## rock-salt CsCl in Fm3̄m
HSE06@PBE results
computed minimum direct energy gap: 6.203 eV
expt.: CsCl (Pm-3m): band gap = 8.3 eV

## hexagonal GaS
PBE+D2 results
computed minimum direct energy gap: 1.630 eV
expt.: smallest direct gap = 3.05 eV

## Cd₂Zn₃S₃Se₂ in R3m, under uniaxial strain of -3% in the [0001] direction
mBJ results
computed minimum direct energy gap: 2.825 eV

## SrPbF₄ in P4/mmm
hybrid DFT (HSE06) results
computed minimum direct energy gap: 6.462 eV

## thortveitite-type In₂Ge₂O₇ in C2/m
DFT-PBEsol results
computed minimum direct energy gap: 1.986 eV
expt.: band gap = 4.43 eV

## SnSe₂ in P3̄m1, with the lattice vectors of SnS₂
PBE+D3(BJ) results
remark: doubtful: the gap is so narrow that the bands may be crossed or inverted
computed minimum direct energy gap: 1.198 eV
expt.: unstrained SnSe2 (CdI2 type (C6), P-3m1): smallest direct gap = 1.62 eV (direct transition, optical absorption)

## ordered Ge₀.₃₇₅Si₀.₆₂₅ in R3m
hybrid DFT (HSE06) results
computed minimum direct energy gap: 1.562 eV

## InScNP in P3m1, under biaxial strain of +0.75% in the (0001) plane
GW (G0W0 from PBE) results
computed minimum direct energy gap: 1.825 eV